| formula | symmetry | system | expt. | theory | remark | result |
|---|---|---|---|---|---|---|
| rutile-type IrO2 | - | - | - | LDA | - | D(E) averaged from about 0.2 eV below to about 0.2 eV above EF 0.447 states/eV per atom |
| Cl3Zr | P63/mcm | +1.6% isotropic strain within the (0001) plane | - | r²SCAN | doubtful: the k-points may have missed a band edge, or a crossing of bands | D(E) averaged from about 0.2 eV below to about 0.2 eV above EF 0.059 states/eV per atom |
| AlAsBiGa | I212121 | with the lattice vectors of GaAlAsSb | - | HSE06 | - | calculated VBM–CBM gap 0.89 eV |
| ordered Hf0.5Zr0.5O2 | P-4m2 | -1.6% strain applied along the [110] axis | - | WC | - | electron band mass 0.87 mₑ |
| HfO4Sn | Cmmm | +2.4% strain applied along the [001] axis | - | PET-MAD-S 1.6+D3(BJ) (machine-learned potential) | - | volume per atom 12.3 Å³ per atom |
| CdS2Sn | P4mm | with the lattice vectors of SnZnS2 | - | rev-vdW-DF2 | - | average distance from each atom to its closest neighbor 2.620 Å; avg. NN distance at the Cd site (4 neighbors) 2.576 Å |
| Au5Ba | P6/mmm | - | band gap 0 eV (a metal, no gap) | r2SCAN+D3(BJ) | - | calculated VBM–CBM gap 0.00 eV |
| GaLiS2 | P-3m1 | +1.5% isotropic strain within the (0001) plane | unstrained GaLiS2 (Pna21): volume 19.90 Å³/atom (diffraction) | PET-OMAD-S+D3(BJ) (machine-learned potential) | - | volume per atom 15.9 Å³ per atom |
| ZrS2 | - | sheet | - | HSE06 | - | ionization potential (IP) 6.89 eV |
| AuAg2Sn3 | Fmm2 | -3% uniaxial strain along [100], other dimensions held | - | GGA-PBEsol | - | D(E) averaged from about 0.2 eV below to about 0.2 eV above EF 0.335 states/eV per atom; uniaxial stress (tension positive) -4.503 GPa |
| HfN | F-43m | - | HfN (cubic, Fm-3m): density 13.9 g/cm³ | GGA-PBE | - | D_calc 10.77 g/cm^3; average distance from each atom to its closest neighbor 2.128 Å; lattice constant a 4.914 Å; smallest separation between any hafnium atom and another atom 2.128 Å |
| SiS2 | P42/nmc | - | - | LDA (VWN) | doubtful: it includes the strain energy of another functional's geometry | energy per atom referenced to the I-42d structure 43.91 meV/atom |